Sc2Pt6B [R-3m, rhombohedral]
functional: r2SCAN
K_0: 213 GPa

RbLiNd2Mo4O16 [C2/c]
functional: r2SCAN
V/N: 14.1 Å3/atom
experiment: volume = 14.05 Å³/atom (diffraction)